First-principles data

When VBO3 (R-3c) is measured, the volume is 8.64 Å³/atom (diffraction).
Task: estimate the r2SCAN result for calcite-type vanadium borate (space group R-3c).
Answer: mean atomic volume 8.9 Å³/atom

In experiments on PtS (P42/mmc), the volume is 18.36 Å³/atom (diffraction).
Q: What does rVV10 give for tetragonal platinum(II) sulfide?
A: The mean atomic volume is 19.5 Å³/atom.

As measured, Ca4LaO(BO3)3 (Cm) has a volume of 13.01 Å³/atom (diffraction).
Task: estimate the r²SCAN+D4 result for Ca4LaO(BO3)3 (lanthanum calcium oxyborate) (space group Cm).
Answer: mean atomic volume 12.8 Å³/atom

When K3B6O10Cl (R3m) is measured, the volume is 12.91 Å³/atom (293 K, diffraction).
Q: What does revPBE+D3 give for K3B6O10Cl (KBOC) (space group R3m)?
A: The mean atomic volume is 13.2 Å³/atom.

When Bi2O2(SeO3) (Aem2) is measured, the volume is 15.91 Å³/atom (293 K, diffraction).
Q: What does r²SCAN0 give for alpha-Bi2O2(SeO3)?
A: The mean atomic volume is 16.0 Å³/atom.

In experiments on CuTe (Pmmn), the volume is 21.37 Å³/atom (diffraction).
Q: What does optB88-vdW give for vulcanite copper monotelluride (space group Pmmn)?
A: The mean atomic volume is 23.5 Å³/atom.

In the lab, TiPd (Pm-3m) shows a volume of 16.08 Å³/atom (diffraction).
Task: estimate the vdW-DF3-opt2 result for B19 TiPd.
Answer: mean atomic volume 15.3 Å³/atom

In experiments on LuPd3 (Pm-3m), the volume is 16.43 Å³/atom (diffraction).
Task: estimate the r²SCAN+D3 result for LuPd3 (space group Pm-3m).
Answer: mean atomic volume 16.3 Å³/atom

In the lab, MnS (Fm-3m) shows a volume of 17.82 Å³/atom (diffraction).
Task: estimate the vdW-DF2 result for alpha-MnS (space group Fm-3m).
Answer: mean atomic volume 18.5 Å³/atom

Task: estimate the LAK result for Zn2PN3 (space group Cmc21).
Answer: mean atomic volume 10.8 Å³/atom

Experiment gives NbI5 (P-1) a volume of 37.95 Å³/atom (diffraction).
Task: estimate the LAK result for NbI5 (niobium pentaiodide) (space group P-1).
Answer: mean atomic volume 42.3 Å³/atom

Task: estimate the r²SCAN0 result for NaInO2 (space group R-3m).
Answer: mean atomic volume 12.1 Å³/atom

Measurements on RbH2PO4 (Fdd2) find a volume of 13.04 Å³/atom (diffraction).
Q: What does AM05 give for RbH2PO4 (rubidium dihydrogen phosphate) (space group I-42d)?
A: The mean atomic volume is 13.5 Å³/atom.

Q: What does r²SCAN+D4 give for SnP2S6 (space group R3)?
A: The mean atomic volume is 22.8 Å³/atom.

Q: What does r²SCANh give for chalcopyrite zinc silicon arsenide?
A: The mean atomic volume is 21.4 Å³/atom.

In experiments on Cs2MgGe3Se8 (P212121), the volume is 30.95 Å³/atom (293 K, diffraction).
Q: What does PBE0 give for Cs2MgGe3Se8 (space group P212121)?
A: The mean atomic volume is 34.2 Å³/atom.

Measurements on Na2In2GeS6 (Cc) find a volume of 25.07 Å³/atom (293 K, diffraction).
Q: What does r2SCAN give for Na2In2GeS6 (space group Cc)?
A: The mean atomic volume is 25.7 Å³/atom.

When FeOCl (Pmmn) is measured, the volume is 16.47 Å³/atom (diffraction).
Q: What does BLYP give for FeOCl (iron oxychloride) (space group Pmmn) (remark: it relaxed far from the starting structure)?
A: The mean atomic volume is 26.2 Å³/atom.

Experiment gives Sr2SnS3F2 (Pnma) a volume of 20.79 Å³/atom (diffraction).
Q: What does vdW-DF3-opt2 give for Sr2SnS3F2 (space group Pnma)?
A: The mean atomic volume is 20.7 Å³/atom.

In experiments on Cs2Hg3S4 (Ibam), the volume is 29.19 Å³/atom (293 K, diffraction).
Task: estimate the HSE06+D3 result for Cs2Hg3S4 (space group Ibam).
Answer: mean atomic volume 28.2 Å³/atom

When HgF (I4/mmm) is measured, the volume is 18.25 Å³/atom (diffraction).
Q: What does PET-OMATPES (a learned potential that was trained on r²SCAN), at its own relaxed structure and not DFT's give for HgF (mercurous fluoride) (space group I4/mmm)?
A: The mean atomic volume is 18.4 Å³/atom.

Experiment gives OsSb2 (Pnnm) a volume of 20.95 Å³/atom (diffraction).
Q: What does r²SCAN0 give for OsSb2 (space group Pnnm)?
A: The mean atomic volume is 21.1 Å³/atom.

Experimentally, Pb5Ge3O11 (P3) has a volume of 16.76 Å³/atom (diffraction).
Task: estimate the r²SCAN+D3 result for Pb5Ge3O11 (lead germanate) (space group P3).
Answer: mean atomic volume 16.9 Å³/atom

Measurements on BaAl4Se7 (Pc) find a volume of 25.32 Å³/atom (93 K, diffraction).
Q: What does r2SCAN give for BaAl4Se7 (space group Pc)?
A: The mean atomic volume is 26.8 Å³/atom.

In experiments on EuGa2Se4 (Fddd), the volume is 26.18 Å³/atom (diffraction).
Q: What does rev-vdW-DF2 give for EuGa2Se4 (space group Fddd)?
A: The mean atomic volume is 26.0 Å³/atom.

When Fe2P (P-62m) is measured, the volume is 10.77 Å³/atom (diffraction).
Task: estimate the RPBE result for hexagonal diiron phosphide.
Answer: mean atomic volume 11.3 Å³/atom

Experimentally, TaN (P6/mmm) has a volume of 11.28 Å³/atom (diffraction).
Q: What does PET-OMATPES (a learned potential that was trained on r²SCAN), at its own relaxed structure and not DFT's give for delta-tantalum nitride (space group Fm-3m)?
A: The mean atomic volume is 10.7 Å³/atom.

When IrO2 (P42/mnm) is measured, the volume is 10.68 Å³/atom (diffraction).
Q: What does BEEF-vdW give for rutile-type iridium oxide?
A: The mean atomic volume is 11.0 Å³/atom.

In experiments on ReCl3 (R-3m), the volume is 26.13 Å³/atom (diffraction).
Task: estimate the HSE06 result for ReCl3 (rhenium trichloride) (space group R-3m) (remark: it relaxed far from the starting structure).
Answer: mean atomic volume 31.3 Å³/atom

In experiments on ReSi (P213), the volume is 13.61 Å³/atom (diffraction).
Task: estimate the RPBE result for FeSi-type rhenium monosilicide.
Answer: mean atomic volume 14.0 Å³/atom

Q: What does B3LYP give for ScAu2 (space group I4/mmm)?
A: The mean atomic volume is 19.2 Å³/atom.

In the lab, MgTe (P63mc) shows a volume of 33.00 Å³/atom (diffraction).
Task: estimate the OFR2 result for wurtzite magnesium telluride.
Answer: mean atomic volume 32.9 Å³/atom